monoclinic ordered W0.5Mo0.5SeTe in Pm, monoclinic, +2% uniaxial deformation along [100], cell otherwise fixed
functional: LDA
D(E) averaged from about 0.4 eV below to about 0.4 eV above EF: 0.335 states/eV per atom

trigonal SnSi5 in P3m1, trigonal, +2.4% (0001) biaxial strain, out-of-plane dimension fixed
functional: TPSS
theoretical energy gap: 0.29 eV

rhombohedral ordered InP0.8Sb0.2 in R3m, rhombohedral, (11-20) biaxial strain, ε = +1%
functional: GGA-PBEsol
strain-induced change in total energy: 1.569 meV per atom
average in-plane stress (tensile positive): 1.028 GPa

orthorhombic ordered Hf0.25Zr0.75O2 in Pmmm, orthorhombic, at 3 GPa
functional: PET-MAD-S 1.6 (machine-learned potential)
mean atomic volume: 10.8 A^3/atom

orthorhombic InAl5P2As4 in Pmm2, orthorhombic, (010) biaxial strain, ε = -2.4%
functional: GFN1-xTB (tight binding)
mean atomic volume: 21.7 A^3/atom

cubic MgAuN in F-43m, cubic
functional: LAK
heat of formation: 0.41 eV/atom

tetragonal Cu2CoSiTe4 in I-42m, tetragonal
functional: GGA-PBE
remark: not the ground state
theoretical energy gap: 0.00 eV

La2YTaO7 in Cmmm, at 10 GPa
functional: GGA-PBEsol
theoretical energy gap: 2.95 eV

hexagonal RbMgF3 in P63/mmc, -1.2% biaxial strain in the (0001) plane
functional: GGA-PBEsol
lattice parameter along the a axis: 5.759 Å
lattice constant c: 14.33 Å
mass per unit volume: 4.036 g cm⁻³
average nearest-neighbor distance: 2.168 Å
min. Rb–1NN distance: 2.864 Å
d_max from Rb to its first coordination shell: 3.037 Å
measured: unstrained RbMgF3 (6L hexagonal perovskite, P63/mmc): a = 5.857, c = 14.259 Å

PbRuP2 in R3m, at 4 GPa
functional: AM05
mean atomic volume: 21.3 A^3/atom

cubic SrTiO3 in Pm-3m, cubic, uniaxially strained by +2% along [110]
functional: PET-OMat-S+D3(BJ) (machine-learned potential)
mean atomic volume: 12.1 A^3/atom
measured: unstrained SrTiO3 (Pm-3m): volume 11.85 Å³/atom (diffraction)

tetragonal Ni2CoPd in P4/mmm, tetragonal
functional: PW91
remark: doubtful
magnetization M: 0.86 μB/atom

orthorhombic Cr3Fe2Si3 in Ibam, orthorhombic
functional: GGA-PBE
theoretical band gap on the k-point mesh, which may exceed the true gap (0 if below 0.1 eV): 0.00 eV

cubic Mn3GaN in Pm-3m, cubic, spin-restricted
functional: GGA-PBE
D(E) averaged from about 0.4 eV below to about 0.4 eV above EF: 1.440 states/eV per atom
ΔE vs. FM start: 129.2 meV per Mn atom

orthorhombic Ta2O5 in Cmmm, orthorhombic, uniaxially strained by -1% along [010]
functional: GGA-PBE
strain-induced change in total energy: 1.232 meV per atom
uniaxial normal stress (compression negative): -2.635 GPa

orthorhombic TaTiN2 in Imm2, orthorhombic
functional: r²SCAN
mass per unit volume: 10.35 g cm⁻³
average nearest-neighbor distance: 2.184 Å
lattice parameter along the a axis: 2.921 Å
lattice constant b: 5.582 Å
lattice constant c: 5.054 Å
average nearest-neighbor distance at the 6-coordinate Ti site: 2.191 Å

tetragonal GaP in P4/mmm, tetragonal
functional: GGA-PBE
D(E) averaged from about 0.2 eV below to about 0.2 eV above EF: 0.510 states/eV per atom
mean Fermi velocity ⟨vF⟩: 11.01 10⁵ m/s

zinc-blende GaN, (001) biaxial strain, ε = +2%
functional: LDA (VWN)
theoretical energy gap: 1.54 eV
measured: unstrained GaN (cubic, F-43m): band gap 3.3 eV

trigonal ordered MgSe0.25Te0.75 in P3m1, trigonal, (0001) biaxial strain, ε = +0.5%
functional: SevenNet-l3i5 (machine-learned potential)
mean atomic volume: 32.7 A^3/atom

hexagonal ordered Ta0.5Nb0.5C in P-6m2, hexagonal, (0001) biaxial strain, ε = +1.6%
functional: PET-OMat-S (machine-learned potential)
strain-induced change in total energy: 9.794 meV per atom
average in-plane stress (tensile positive): 7.119 GPa

Ni5Ge2Si3 in C2/m
functional: r²SCAN
mean atomic volume: 12.7 A^3/atom

wurtzite ZnO
functional: LDA
remark: doubtful: it includes the strain energy of another functional's geometry
relative total energy (P42/mnm phase taken as zero): -37.21 meV per atom

Cs3BiCl6 in Fm-3m
functional: HSE06@PBE
theoretical Eg^dir: 4.862 eV

Cd8S5Se3 in Pm, +1% uniaxial strain along [001]
functional: LDA
lattice parameter along the a axis: 6.748 Å
lattice constant b: 4.128 Å
lattice constant c: 14.53 Å
mass per unit volume: 5.319 g cm⁻³
average nearest-neighbor distance: 2.522 Å
min. Se–1NN distance: 2.589 Å